Calculated properties

When VCoNi$_{2}$ intermetallic in Cmcm is calculated with DFT-r2SCAN, the volume per atom is 10.9 Å3/atom. When the calcium aluminum silicide Ca$_{4}$AlSi$_{3}$ in P$\bar{1}$ is calculated with DFT-r2SCAN, the volume per atom is 24.9 Å3/atom. When CuGa$_{2}$O$_{12}$Se$_{4}$ in P2$_{1}$/c is calculated with r2SCAN+U+rVV10, the volume per atom is 13.5 Å3/atom. We ran DFT-r2SCAN on V5O9 in C2/m and found that its volume per atom is 11.0 Å3/atom. In the lab, V5O9 (P-1) shows a volume of 10.09 Å³/atom (diffraction). We ran r2SCAN+rVV10 on the aluminum oxide Al$_{16}$O$_{23}$ in C2 and found that its volume per atom is 8.6 Å3/atom. We ran r2SCAN+rVV10 on Mg$_{3}$SSe$_{2}$ in P$\bar{3}$m1 and found that its volume per atom is 19.3 Å3/atom. When Al$_{2}$BCuN$_{8}$Si$_{3}$Zn in Pc is calculated with DFT-HSE06, the volume per atom is 9.4 Å3/atom. We ran DFT-r2SCAN on the nickel rhodium oxide NiRh$_{3}$O$_{8}$ in Immm and found that its volume per atom is 10.1 Å3/atom.